How well do first-principles methods describe Rh2Ge (Pnma)?

Volume: calculated: DFT (r2SCAN) 13.91 Å³/atom; OFR2 13.75 Å³/atom; r2SCANh 13.75 Å³/atom; PET-OMat-S (machine-learned potential) 14.26 Å³/atom; DFT-PBE 14.25 Å³/atom; DFT-PBEsol 13.69 Å³/atom | experiment: 13.73 Å³/atom (diffraction)
Density: calculated: OFR2 11.21 g/cm³; DFT (r2SCAN) 11.08 g/cm³; DFT-PBE 10.82 g/cm³; r2SCANh 11.21 g/cm³ | experiment: 11.4 g/cm³ (experimental, not X-ray); 11.2 g/cm³ (PbCl2 type, X-ray); 11 g/cm³